Simulation summary

At the PBEsol ΔSCF on r2SCAN+rVV10 geometries level, a surface Si atom (bonded to 3 N, and to O of the adsorbate; 0.3 Å below the adsorbate-free surface's top heavy atom) beside intact adsorbed Ti(OiPr)4 on bare (0001)-oriented β-Si$_3$N$_4$ surface (0.67 nm⁻² coverage) (remark: its lab check passed, but had no case like this; the surface is metastable, as it has a lower form) shows a core-level Si 2p3/2 binding energy (from the vacuum level of the adsorbate-free surface, calibrated to one measured line) of 107.51 eV and a core-level Si 2p3/2 binding-energy shift (relative to the substrate's own line) of 0.78 eV.

According to RPBE on r2SCAN+rVV10 geometries, a RuAl/Hf$_{0.5}$Zr$_{0.5}$O$_2$/RuAl capacitor (polar Pca2_1 (001) film, (110) electrodes, short-circuited) (10 cation planes in the ordered alloy film, lattice mismatch taken up by straining the CsCl-type RuAl, sharp-interface monodomain model, polarization relative to the cubic fluorite parent) (remark: the same calculation in r2SCAN+rVV10 missed its lab check; includes any change in the interface's bonding) has a change in the electron barrier on polarization switching (pointing away from the electrode minus toward it) of -0.06 eV.

According to r2SCAN with HSE06 band edges + a polaron self-interaction correction, a substitutional Ca impurity at the Y site ($\mathrm{Ca_{Y}}$) in rhombohedral YOF (remark: the host's gap may be too narrow; the carriers probably lie mostly on the host's atoms; this method missed its lab check) has a transition level above valence band (0/-1) of 1.55 eV and a transition level below conduction band (0/-1) of 5.08 eV.

According to RPBE//rev-vdW-DF2, CH$_3$CH$_2$OH adsorbed on a (0001) ruthenium surface already carrying 2.5 acetylacetonate groups per square nanometer (1.59 nm² cell, acac: acetylacetonate) (remark: the same calculation in rev-vdW-DF2 missed its lab check on clean surfaces; the clean surface's cell may differ in width) has a change in adsorption energy from the clean surface (positive if weaker) of 0.36 eV.

According to rev-vdW-DF2, the band of the torsion of SH bonded to Mo (one mode per cell) at the reacting site after the step O-MoCl4* + H2S → O-MoCl3(SH)* + HCl (earlier: MoCl5 binds at O-H and loses Cl as HCl) on α-cristobalite SiO2(101) with 4.9 single silanols per nm² (1.6 nm² cell) (remark: not checked against measurements; the product may have lower forms) has an infrared intensity (per cell, field normal to the surface) of 12 km/mol.

At the HSE06 on r2SCAN+rVV10 geometries level, wurtzite AlN with B on 12.5% of the cation sites and Gd on 12.5% of the cation sites (stress-free, one quasi-random Al36B6Gd6N48 cell, lowest unconstrained path found for polarization reversal in 48 formula units) (remark: not checked against measurements) shows a switching barrier of 38.0 meV per formula unit.

At the harmonic transition-state theory on rev-vdW-DF2 level, the reaction AlH2(acac)* → AlH(acac)* + H* on Al/Cu-terminated η2-CuAl(001) (axes b < c < a) (acac: acetylacetonate) (remark: this method missed its lab check on barriers) shows a log10 of the forward rate constant in s⁻¹ (200 °C) of 7.5, a log10 of the forward rate constant in s⁻¹ (300 °C) of 8.5, a log10 of the forward rate constant in s⁻¹ (400 °C) of 9.2, a log10 of the backward rate constant in s⁻¹ (300 °C, per site at unit coverages) of 8.7 and a log10 of the reaction probability per collision from the gas (300 °C) of 0.0.

At the HISS level, a Si vacancy with added 2 H near the interface of pseudomorphic Si0.5Ge0.5 on Si(001) (3.4 Å into the Si from interface 1) (remark: one site in one model; not checked against measurements) shows a binding energy (positive if bound) relative to 2 free H atoms (charge 0 before and after) of 6.53 eV, a binding energy (positive if bound) relative to 2 free H atoms (charge -2 before and after) of 5.93 eV, a binding energy (positive if bound) relative to 2 free H atoms (Fermi level at the VBM of Si0.5Ge0.5) of 6.53 eV and a binding energy (positive if bound) relative to 2 free H atoms (Fermi level at the CBM of Si0.5Ge0.5) of 6.01 eV.

At the HSE06-D3(BJ)//r2SCAN+rVV10 with a CCSD(T) cluster correction level, the etch step (*Ge)2(*GeF)GeF + H2O(g) → (*Ge)2(*GeF)Ge(OH) + HF(g) (H2O replacing F) on dimerized Ge(100)-(2×1) with one terminal Ge-F bond per dimer atom (A$_{cell}$ = 1.28 nm²) (remark: r2SCAN+rVV10 missed its lab check on barriers) shows an activation barrier (from the adsorbed state) of 0.88 eV, a transition-state energy (relative to the separated reactants) of 0.25 eV, a reverse barrier (from the adsorbed products) of 0.64 eV and an overall barrier (largest rise from any state to a later one, desorption included) of 0.88 eV.

According to DFT (PBEsol), platinum cobalt oxide (PtCoO$_2$) in R$\bar{3}$m (delafossite structure) has a lattice constant a of 2.810 Å and a lattice constant c of 17.712 Å. Experimentally, it has a = 2.823, c = 17.808 Å (delafossite, hexagonal setting, powder XRD).

At the LAK on r2SCAN geometries level, a Ga atom (bonded to 5 O; 3.19 Å from the defect) at interstitial H (charge -1; as H on metal; nearest metals Ga at 1.6 Å, Ga at 2.5 Å, Ga at 3.0 Å, Ga at 3.2 Å and Ga at 3.3 Å) in amorphous-phase Ga$_2$O$_3$ (remark: such values missed their lab check; a learned potential made the glass; usually not the lowest form at this charge; includes a lasting rearrangement of the glass) shows a quadrupole coupling C_Q of ⁷¹Ga of 16.9 MHz.

According to RPBE on r2SCAN geometries, one impact of a neutral 25 eV F atom on pristine Si(100) in the p(2×2) asymmetric-dimer structure (at normal incidence, lateral offsets 1.79 Å from Si at the top and 0.84 Å from Si 1.4 Å down from the top, surface at 0 K, at F$_{max}$ on the projectile) (remark: not checked against measurements; one trajectory, not a mean) has a potential energy (relative to the slab at rest and the projectile far away) of 5.84 eV.